| Formula | Space group | System | lab value | Functional | Remark | Result |
|---|---|---|---|---|---|---|
| beta-MoB | - | +1% (010) biaxial strain | unstrained MoB (I41/amd): volume = 10.23 Å³/atom (diffraction) | OFR2 | - | average volume per atom 10.4 Å³ per atom |
| Zr₃Pt₃Ge₂C | No. 119 | - | - | PBEsol | without LO-TO splitting | ω_max(Γ) 258 1/cm |
| In₂GaNSb₂ | No. 156 | - | - | r2SCAN | - | ρ 5.942 g/cc; average nearest-neighbor distance ⟨dNN⟩ 2.454 angstrom; a-axis length 4.161 angstrom; unit-cell parameter c 20.76 angstrom; average distance from the N site to its 4 nearest neighbors 2.372 angstrom |
| In3GaGe4O14 | R-3m | - | - | HSE06 | - | theoretical band gap Eg 3.01 eV |
| GaAlN2 | R3m | +2.4% biaxial strain in the (0001) plane | - | CHGNet 0.3.0 (machine-learned potential) | - | E_strain 12.45 meV atom⁻¹; half-trace of the in-plane stress tensor (compression negative) 7.420 GPa |
| MgAg₂GeSe₄ | No. 82 | - | - | PET-MAD-S 1.6 (machine-learned potential) | - | ΔHf -0.55 eV atom⁻¹ |
| AuIn₂Sn₂Sb | No. 166 | - | - | PET-OMAD-S (machine-learned potential) | - | average volume per atom 25.0 Å³ per atom |
| MgY₂Ag | No. 99 | - | - | r2SCAN | doubtful | bulk resistivity at room temperature 154.5 μΩ cm |
| Sr₂TiGeO₆ | No. 225 | - | - | PBEsol | - | bulk modulus B 187 GPa |
| Sr₉Te₂Se | No. 12 | using the Ba₉Te₂Se cell parameters | - | MACE-MPA-0 (machine-learned potential) | without LO-TO splitting | ω_max(Γ) 93 1/cm |
| H₂InI₅ | No. 1 | - | - | LDA | doubtful: it includes the strain energy of another functional's geometry | ΔHf -0.55 eV atom⁻¹ |
| Mo4CuGa | I422 | - | - | PBEsol | - | average volume per atom 14.6 Å³ per atom |
| CsMgAs | No. 129 | - | - | PBEsol | - | average volume per atom 30.0 Å³ per atom |
| Lu₂PdAg | No. 123 | - | - | HSE03 | - | DOS within ~0.2 eV of EF 0.467 states/eV per atom; arithmetic mean of the Voigt and Reuss shear moduli 35.73 GPa; E_VRH 93.82 GPa; elastic constant C11 140.1 GPa; elastic constant C12 53.54 GPa; elastic constant C13 62.62 GPa |
| CuF₃ | No. 182 | -1% (101̄0) biaxial strain | - | PET-MAD-S 1.6 (machine-learned potential) | - | E_strain 0.950 meV atom⁻¹; half-trace of the in-plane stress tensor (compression negative) -1.469 GPa |
| AlIn₃P₃As | No. 6 | - | - | SG4 | - | ΔHf -0.21 eV atom⁻¹ |